Calculated properties

[optB88-vdW] Bi2Nb2O9Pb (space group #139), P = 8 GPa: computed direct band gap = 1.702 eV
[PBE] rhombohedral BaO3Ti, -1.5% (0001) biaxial strain: computed direct band gap = 3.028 eV; vs experimental value: unstrained BaO3Ti (P4mm): smallest direct gap = 3.05 eV (298 K, optical absorption)
[HSE06@PBE] CsRbGe2I6 (space group P4/mmm): computed direct band gap = 0.688 eV
[PW91] AlGa3O6 (space group R3), +3% biaxial strain in the (0001) plane: computed direct band gap = 2.531 eV; vs experimental value: Al0.5Ga1.5O3 (alloy, monoclinic beta, C2/m): band gap = 5.15 eV (film, XPS energy loss onset)
[HSE06+SOC] OPtSe (space group #156): computed direct band gap = 1.503 eV
[r²SCAN] Cd3S4Zn (space group #215): computed direct band gap = 1.739 eV
[PBEsol] A-type O3Y2, lattice parameters set to Gd2O3 values: computed direct band gap = 4.261 eV; vs experimental value: unstrained O3Y2 (Ia-3): band gap = 5.6 eV (approximate value)
[PBEsol+D3(BJ)] AlGa3Sb4 (space group #8), +2.4% biaxial strain parallel to (001), zero out-of-plane strain (remark: doubtful: the gap is so narrow that the bands may be crossed or inverted): computed direct band gap = 0.043 eV
[HSEsol] Ga3PSb2 (space group Imm2), on the lattice of Ga3PAs2: computed direct band gap = 1.110 eV
[HSE06] cubic O3PbTi: computed direct band gap = 2.719 eV
[PBEsol+U] gamma-BrCu: computed direct band gap = 1.405 eV; vs experimental value: band gap = 2.94 eV (cubic, 300 K, direct)
[PBEsol] zinc-blende CSi, +3% biaxial strain parallel to (110), zero out-of-plane strain: computed direct band gap = 4.074 eV; vs experimental value: unstrained CSi (3C, F-43m): smallest direct gap = 6.0 eV (298 K)
[r²SCAN] GeO4Ti (space group #216), P = 1.5 GPa: computed direct band gap = 5.083 eV
[PBE0@PBE] AsGaInP (space group #156), -0.5% (11-20) biaxial strain: computed direct band gap = 1.750 eV
[LDA] C4Si3Sn (space group #38): computed direct band gap = 1.325 eV
[PBE] CdTe2Zn (space group #156): computed direct band gap = 0.789 eV
[HSE06@PBE] GaAlN2 (space group P3m1), -1.6% biaxial strain in the (0001) plane: computed direct band gap = 4.090 eV
[PBE+D3] Ga4Se3Te (space group #10): computed direct band gap = 0.683 eV
[r2SCANh] ScGaN2 (space group C2): computed direct band gap = 2.929 eV
[PBEsol] spinel CdAl2O4 (space group Fd-3m): computed direct band gap = 2.558 eV
[HSE06@PBE] Cs2F6Si (space group #225): computed direct band gap = 9.077 eV
[HSE06@PBE] AsBrMg2 (space group #160), P = 8 GPa: computed direct band gap = 1.109 eV
[PBE] O6PbSrTi2 (space group #99), under uniaxial strain of -3% in the [110] direction: computed direct band gap = 2.527 eV
[PBEsol] Cl2HNaZn (space group #47), P = 10 GPa: computed direct band gap = 3.398 eV